Computed values

FeS (space group P6$_{3}$/mmc)
functional: HSE06
remark: doubtful
calculated direct band gap: 1.061 eV
measured: FeS (P-62c): band gap 0.1 eV (p-type)

CaPt2GaSn (space group P4/nmm)
functional: MACE-MPA-0 (machine-learned potential)
formation energy: -0.79 eV per atom

EuMg$_{5}$ (space group P6/mmm)
functional: LDA+U
electronic density of states near the Fermi level (within about 0.2 eV): 0.567 states/eV per atom
spin polarisation in the vicinity of the Fermi level: -4.31 %
largest on-site spin moment: 6.783 μ_B

SrGeP2O8 (space group C2/m), +2.4% biaxial strain in the (001) plane
functional: GGA-PBEsol
median optical excitation energy: 11.27 eV
total energy per atom referenced to zero strain: 8.878 meV/atom
average in-plane normal stress (+ tensile, − compressive): 5.087 GPa

rosiaite-type PbSb$_{2}$O$_{6}$, at 5 GPa
functional: GGA-PBEsol
atomic volume: 13.9 Å^3/atom
measured: PbSb2O6 (P-31m) at ambient pressure: volume 14.54 Å³/atom (diffraction)

MnB$_{4}$ (space group Pnnm)
functional: GGA-PBEsol
atomic volume: 7.1 Å^3/atom
measured: MnB4 (C2/m): volume 7.33 Å³/atom (diffraction)

Sn$_{3}$Si$_{13}$ (space group R3m)
functional: PET-OMat-S (machine-learned potential)
formation energy: 0.12 eV per atom

NaVBr$_{6}$ (space group F$\bar{4}$3m)
functional: r²SCAN
formation energy: -1.06 eV per atom

Ga3AlBSb5 (space group R3m), +2% biaxial strain in the (0001) plane
functional: LDA
calculated bandgap energy: 0.00 eV

SrPbSn2O6 (space group I-42m), -1.5% biaxial strain in the (100) plane
functional: PET-MAD-S 1.6 (machine-learned potential)
atomic volume: 13.1 Å^3/atom

V$_{2}$FeIr$_{9}$ (space group P4/mmm)
functional: r²SCAN
remark: not the ground state
mass per unit volume: 18.89 g/cm^3
⟨d$_{NN}$⟩: 2.664 Å
lattice constant a: 3.810 Å
lattice parameter c: 11.43 Å
average nearest-neighbor distance at the 12-coordinate Fe site: 2.711 Å

orthorhombic GeS, +3.6% shear strain between [010] and [001]
functional: rev-vdW-DF2
reciprocal of the direction-averaged inverse hole effective mass: 0.416 m_e
median optical excitation energy: 3.648 eV
total energy per atom referenced to zero strain: 3.729 meV/atom
shear stress component: 1.584 GPa
measured: unstrained GeS (orthorhombic layered, Pnma): hole mass 2.44 m_e (along c, 77 K, ARPES)

Nb$_{10}$Pb$_{7}$ (space group P$\bar{3}$1m), -1.6% biaxial strain in the (0001) plane
functional: HSE06
calculated bandgap energy: 0.00 eV

Pd$_{5}$PbAs (space group P4/mmm), -1.6% biaxial strain in the (001) plane
functional: OFR2
remark: doubtful
electronic density of states near the Fermi level (within about 0.2 eV): 0.373 states/eV per atom

gamma-Si3N4 (space group Fd-3m), +3% biaxial strain in the (111) plane
functional: MACE-MPA-0 (machine-learned potential)
total energy per atom referenced to zero strain: 38.90 meV/atom
average in-plane normal stress (+ tensile, − compressive): 22.68 GPa

ErSeBr (space group Pmmn)
functional: MS-B86bl
remark: not the ground state; doubtful: the gap is so narrow that the bands may be crossed or inverted
calculated bandgap energy: 0.03 eV